- Ca2Pt2Ga (space group P-1), Al substituting for Ga, 1 in 6: r2SCAN+SOC density of states within about 0.4 eV of the Fermi level 0.333 states/eV per atom
- trigonal Au2Pt (space group P-3m1, no. 164), (11-20) surface plane, 4.3 Å film: GAM work function 4.9 eV
- InGaAlP3 (space group Pm), Pb substituting for Ga (site 1 of 2), 1 in 4: HSE06 calculated gap between filled and empty levels 0.000 eV
- Sc3RhCu2, (10-10) film, about 8 Å thick ({211} on the underlying cubic axes): HSE06 density of states within about 0.2 eV of the Fermi level 0.640 states/eV per atom
- monoclinic CdPb5S6 (space group C2/m, no. 12), (010) surface plane, 12.3 Å film: HSE06 calculated band gap 1.9 eV
- orthorhombic PbO2 (space group Pnma, no. 62), Pt-on-Pb substitution, 1 in 8: PBEsol substitution energy 0.8 eV
- In3Ga2P4Sb (space group P1): r²SCAN lattice constant a 4.141 Å, lattice constant b 5.864 Å, lattice constant c 10.93 Å
- cubic Mn7YO12 (space group Im-3, no. 204), neutral Mn vacancy (4-fold site), 40-atom cell, from the pure elements: HSE06 (remark: not the ground state; doubtful: it includes the strain energy of another functional's geometry) formation energy 4.4 eV
- orthorhombic Zn4Sr2Ba (space group Immm, no. 71), (100) surface plane, 8.8 Å film: PBEsol work function 2.9 eV
- Zn2Ni2Ge, film, in (10-10) orientation,, about 14 Å thick (on the ordered crystal's own axes), with Co for the outermost Ni: PBEsol work function 4.4 eV
- α-Si3N4: HISS calculated widest gap near the Fermi level 7.002 eV, calculated gap between filled and empty levels 7.002 eV [experiment: optical gap = 5.6 eV (powder, diffuse reflectance edge)]
- AuTi, film, in (100) orientation,, about 14 Å thick, with Cu for the outermost Au: HSE06 (remark: doubtful) work function 4.0 eV